Simulation summary

carborundum (SiC) (P3m1), under biaxial strain of +0.75% in the (0001) plane
functional: GFN1-xTB (tight binding)
calculated bandgap: 2.3 eV
expt.: unstrained SiC (4H, P63mc): band gap = 3.26 eV (below 5 K)

L12 Ni3Ge (Pm-3m)
functional: PET-OMAD-S (machine-learned potential)
volume: 11 Å³ per atom

spinel CdAl2O4 (Fd-3m)
functional: PBE0@PBE
calculated minimum direct energy gap: 4.959 eV

Cl2Cu2Se (Pmmm)
functional: r²SCAN+D3(BJ)
DOS within ~0.2 eV of EF: 0.755 states/eV per atom

SnGeSi10 (Cm), -3% biaxial strain in the (100) plane
functional: r2SCAN
remark: doubtful
energy relative to the unstrained structure: 26.87 meV/atom

TaMo3S8 (Pmm2), -1.6% uniaxial strain along [001]
functional: GFN1-xTB (tight binding)
remark: doubtful: it relaxed to a cell whose proportions differ from the given one's by over 8%
volume: 17 Å³ per atom

β-tin monotelluride
functional: r2SCAN
shear modulus (VRH average): 29.64 GPa
Young's modulus (Voigt–Reuss–Hill average): 72.98 GPa
C11: 127.6 GPa
C12: 4.13 GPa
C44: 17.25 GPa
ν (Hill average): 0.231
expt.: shear modulus = 19.7 GPa (ultrasonic pulse echo), Young's modulus = 51.2 GPa (ultrasonic pulse echo), C11 = 112.5 GPa (298 K), C12 = 2.1 GPa (298 K), C44 = 11.72 GPa (298 K), Poisson's ratio = 0.267 (isotropic average of measured elastic constants)

antiperovskite Ca3PbO (Pm-3m)
functional: PBEsol
incompressibility: 57 GPa

zinc-blende ZnSe (F-43m), +3.6% biaxial strain in the (001) plane
functional: PBEsol
remark: doubtful
low-frequency dielectric constant: 11
expt.: unstrained ZnSe (F-43m): static permittivity = 9.1 (clamped)

CoW7 (Cmmm)
functional: r2SCAN
magnetization M: 0.3 μB per atom

C4Ge2Si5Zr (Pmm2)
functional: PET-OMat-S (machine-learned potential)
incompressibility: 130 GPa

GeSi2 (Imma), P = 6 GPa
functional: r2SCAN
remark: without LO-TO splitting
ω_max(Γ): 538 cm^-1